Calculated properties

[rev-vdW-DF2] Mg3BN3 [P4/mmm] (remark: doubtful: it includes the strain energy of another functional's geometry): E_f = -1.0 eV/atom
[optB88-vdW] Ca3ZnO4 [Cmmm], -1.6% uniaxial strain along [001]: volume = 13 A^3/atom
[DFT-PBEsol] SrSnO3 [R-3]: min. optical phonon freq. at Γ (imag. as negative) = 130.3 cm^-1, κl,avg (300 K) = 6.399 W/mK, basal-plane (⊥ c) lattice thermal conductivity at T = 300 K = 6.883 W/mK, c-axis lattice thermal conductivity at 300 K = 5.432 W/mK, orientation-averaged phonon thermal conductivity at 300 K for isotopically pure material = 6.431 W/mK [experimental value: SrSnO3 (Pnma): thermal conductivity = 4.5 W/(m K) (polycrystal, 295 K)]
[r2SCAN+D3(BJ)] CaCl2 [P-3m1] (remark: doubtful: two programs disagree under rev-vdW-DF2): unit cell dimension c = 5.732 Å
[DFT (r2SCAN)] K2Li2TiSe4 [C222]: min. optical phonon freq. at Γ (imag. as negative) = 30.52 cm^-1, one-third of the trace of the high-frequency dielectric tensor = 4.003, isotropically averaged refractive index n(λ → ∞) = 2.001
[hybrid DFT (HSE06)] Ba2CuPdSn6 [Amm2]: E_f = -0.6 eV/atom
[hybrid DFT (HSE06)] Sc8Se7S5 [C2]: calculated minimum vertical band gap = 1.647 eV
[M06-SX] BaCa2PAs [P4mm]: calculated band-gap energy = 2.3 eV
[GFN1-xTB (tight binding)] CdGa2O4 [P-42m], +1.2% biaxial strain in the (001) plane: strain energy = 1.281 meV per atom, mean in-plane stress (negative in compression) = 1.140 GPa
[r2SCAN+SOC] InGaSbP [Cm] (remark: doubtful: it includes the strain energy of another functional's geometry): E_mix (ref. InGaP2 and InGaSb2, both Cm) = 49.36 meV per atom
[r2SCAN+SOC] TaNb2Au6 [R-3m], at 8 GPa: calculated band-gap energy = 0.0 eV
[TASK] CsGaSe2 [C2]: electron band mass = 1.34 mₑ
[DFT (r2SCAN)] MgZn5S2Se4 [Cm]: E_f = -1.0 eV/atom
[optB88-vdW] SrAuSb [P-6m2]: calculated band-gap energy = 0.0 eV
[DFT (r2SCAN)] GeTiN2O [I4mm]: E_f = -1.2 eV/atom
[DFT-PBEsol] PtNi2Co3 [P4/mmm]: DOS within ~0.2 eV of EF = 1.298 states/eV per atom, spin polarisation near the Fermi level = -74.55 %, VRH shear modulus G = 119.6 GPa, Hill Young's modulus EH = 307.5 GPa, C11 = 454.0 GPa, C12 = 103.5 GPa